Computed values

PET-OMat-S (machine-learned potential) predicts that InGa3S6 in R3, rhombohedral has a volume of 19.8 Å³/atom.
DFT (PBEsol) gives Mn6ZnGaN2 in Fm-3m, cubic a volume of 10.4 Å³/atom.
PET-OMat-S (machine-learned potential) gives MgHg3Ge2Se8 in C2, monoclinic a volume of 28.0 Å³/atom.
In experiments on La2O2Se (P-3m1), the volume is 20.44 Å³/atom (diffraction). DFT (PBEsol) predicts that lanthanum oxyselenide in P-3m1, trigonal has a volume of 20.1 Å³/atom.